First-principles data

A Zn_Al center (15-fold site) in Al2Fe3Si3 in #2 (1 in 8) was studied in GAM, where its energy of substitution equals 1.0 eV.
Zr substituting for Ti in a sheet of TiCl2 (1 in 12) was studied in r2SCAN+D3(BJ), where its electron affinity equals 3.3 eV.
Al11ZnTi4 in #99 was studied in optB86b-vdW, where its density of states within about 0.4 eV of the Fermi energy equals 0.370 states/eV per atom.
Within r2SCAN meta-GGA, the (10-11) surface of Mn6YGe6 in #191 (3.9 Å film) is found to have an avg. NN distance r_NN of 2.535 angstrom, a vertical distance between the film's topmost and bottommost nuclei of 5.151 angstrom and a minimum interatomic distance of 2.473 angstrom.
The (11-20) surface of Ag3Cu2 in R-3m (11.1 Å film) was studied in PET-OMat-S (machine-learned potential), where its surface formation energy equals 0.9 J/m2.
Within rVV10, SbAsTe3 in #62 is found to have a mean atomic volume of 33 Å³/atom.
Within r2SCAN meta-GGA, a neutral Ir-on-Sn antisite in Sr5IrSnN2 in P4/mmm (36-atom cell) (remark: not the ground state) is found to have a spin polarization near the Fermi level of -4.56 % and a highest spin magnetic moment among all atomic sites of 0.782 Bohr magnetons.
The (100) surface of TaHfC2 in #129 (4.8 Å film) was studied in DFT (PBEsol), where its vacuum work function equals 3.8 eV.
Sc5As4S in I4/m was studied in DFT (PBEsol), where its density of states within about 0.4 eV of the Fermi energy equals 0.241 states/eV per atom.
CsMnBr3 (cesium manganese bromide) in #194 was studied in r2SCAN meta-GGA (remark: not the ground state), where its c44 equals 2.37 GPa, its highest spin magnetic moment among all atomic sites equals 4.599 Bohr magnetons and its Poisson's ratio (Hill) equals 0.320. Experiment gives it a C44 of 2.9 GPa (single crystal, 298 K, ultrasonic phase comparison) and an ordered moment of 3.3 μB (for Mn, extrapolated to 0 K, by neutron scattering).
The (10-10) surface of YMg5 in #155 (8.0 Å film) was studied in r2SCAN meta-GGA, where its vacuum work function equals 3.3 eV.
Within r2SCAN meta-GGA, the (0001) surface of Cu3Ti in #194 (8.3 Å film) is found to have a surface formation energy of 1.9 J/m2.
Within N12-SX, the (010) surface of CaO2 in Pna21 (5.4 Å film) is found to have a calculated band gap of 2.8 eV.
Within DFT (PBEsol), a Sc_Pt⁰ center (site 2 of 2) in GaPt4Sc5 in #123 (40-atom cell) is found to have a density of states within about 0.4 eV of the Fermi energy of 0.687 states/eV per atom.
Within HSE12, the (11-20) surface of AgNa4I5 in #166 (4.5 Å film) is found to have a calculated band gap of 4.2 eV.
Within HSE06 hybrid DFT, the (010) surface of Al5As2Sb3 in #8 (8.4 Å film) is found to have a surface formation energy of 0.6 J/m2.